Compound	Symmetry	Case	expt.	Theory	Remark	Result
Mn5Co6Si	Immm, #71	(001)-oriented surface	-	r²SCAN	-	surface energy 2.33 J/m²
Zn2Co3O8	P4332	-	-	r²SCAN	-	formation energy -1.25 eV per atom
cubic calcium metatantalate	-	(100)-oriented surface	-	HSE06, as a correction to r2SCAN	the crystal distorts in a learned potential	electron affinity by HSE06 3.79 eV; ionisation energy by HSE06 at the most stable face 7.78 eV
PdIn7As8S32	C2, #5	-	-	r2SCAN+rVV10	the magnetic order is undecided	net magnetic moment 0.02 μB per atom
Sc2Ni2Sn	P4/mbm, #127	-	-	r2SCAN+rVV10	-	net magnetic moment 0.00 μB per atom
CuCd2AlTe4	I-42m, #121	neutral Cu vacancy (V_Cu)	-	r2SCAN+rVV10	-	change of the net moment by a vacancy 0.00 μB
Y2Ti3O9	Pnma, #62	-	-	TASK	-	theoretical excess of the least direct gap over the band gap in TASK 0.05 eV
SrCu16Cd7Sn8S32	I-42m, #121	-	-	r2SCANh	-	formation energy -0.60 eV per atom
Ti7Se	Fm-3m, #225	-	-	r²SCAN	-	volume 16.6 Å³ per atom
Ba4BiFeO8	Cmmm, #65	-	-	HSE06	-	theoretical band gap 2.12 eV
Sc12Cu5In	Immm, #71	-	-	r²SCAN	-	density 4.36 g/cm³; energy above competing phases 27 meV/atom; cohesive energy 4.12 eV/atom; states at Fermi level 0.71 per eV per atom
MnBe2Si	I-4m2, #119	-	-	r²SCAN	-	largest atomic moment 1.92 μB; magnetisation 0.00 T; size of the spin polarisation at Fermi level 0.00 %; lead of parallel spins over the best other order -101 meV per magnetic atom
Ba3Pt2Sb3	Cmcm, #63	-	-	r²SCAN	-	bulk modulus 48 GPa
TaWB	Cmcm, #63	-	-	r²SCAN	-	shear modulus 193 GPa; Young's modulus 480 GPa
Nd5Ni2Sb	I4/mcm, #140	(001)-oriented surface, no spin	-	r²SCAN	-	surface energy 0.75 J/m²
Zn4V2O9	P21, #4	-	volume = 12.17 Å³/atom (diffraction)	r²SCAN	-	volume 12.0 Å³ per atom
ordered Sc0.25Ga0.75N	Cm, #8	interstitial Ag (Ag_i)	-	a hydrogen-like model (on r2SCAN's band mass)	a hydrogen-like estimate	defect's donor level by DD-RSH-CAM, below the conduction-band bottom 0.02 eV
LiLa2MoO6	P21/c, #14	-	-	r2SCAN+U	-	density 6.27 g/cm³; energy above competing phases -1 meV/atom
V5Si2B	I4/mcm, #140	-	-	r²SCAN	-	volume 11.9 Å³ per atom
V2O5	Pnma	interstitial Sc	-	the study of a defect in HSE06 (with r2SCAN+rVV10's lattice and size correction)	-	defect's deepest level by HSE06, from the nearer band edge 1.54 eV
NiO2	R-3m	(0001) surface, against: GaAs	-	HSE06, as a correction to r2SCAN+U	-	ionisation energy by HSE06 9.58 eV; electron affinity by HSE06 6.86 eV
zircon-type thulium vanadate	-	ion: Cu, by: interstitial, directions: 1	-	r2SCAN (on a learned potential's structures, which DFT didn't relax again where its forces were small, with any size correction from that potential's own relaxations)	-	migration barrier for interstitial Cu along the easiest path 0.042 eV
InSbS4	P2/m, #10	-	-	r2SCAN+rVV10	-	volume 23.0 Å³ per atom
PbBi4S7	Cm, #8	-	-	HSE06	-	theoretical least direct gap 1.49 eV
NbCuGe	P4/nmm, #129	-	-	r²SCAN	-	density 8.61 g/cm³; energy above competing phases -7 meV/atom; cohesive energy 5.07 eV/atom; states at Fermi level 0.18 per eV per atom
ordered Hf0.75Zr0.25O2	P1, #1	As atom occupying a Zr lattice site (As_Zr)	-	the study of a defect in HSE06 (with r2SCAN's lattice and size correction)	-	defect's donor level by HSE06, below the conduction-band bottom 3.32 eV; defect's acceptor level by HSE06, above the valence-band top 2.49 eV; defect's deepest level by HSE06, from the nearer band edge 2.49 eV
tristrontium tungstate (Sr3WO6)	R-3, #148	(3-1-21)-oriented surface	-	r2SCAN+rVV10	-	surface energy 1.13 J/m²
KPtN	P42/mmc, #131	-	-	r²SCAN	-	density 6.68 g/cm³; energy above competing phases 89 meV/atom; cohesive energy 3.96 eV/atom; states at Fermi level 0.22 per eV per atom
Ba3SnO5	I4/mcm	(101) surface	-	r²SCAN	may be polar	surface energy 1.13 J/m²
NaZr4Se8	R-3m, #166	-	-	r2SCAN+rVV10	-	elongation of the equilibrium shape 1; flatness of the equilibrium shape 2.63; share of the equilibrium shape on its main form of face 45 %; mean surface energy of the equilibrium shape 0.41 J/m²; formation energy of a 5 nm particle -1.473 eV per atom; sphericity of the equilibrium shape 0.79
WNi3	Pmmn, #59	(001)-oriented surface, no spin	-	r²SCAN	-	surface energy 2.51 J/m²
LuAl3C3	P63/mmc	(11-20) surface	-	the study of adsorption in HSE06 (starting from r2SCAN's structures)	-	adsorption energy of H by HSE06 -1.10 eV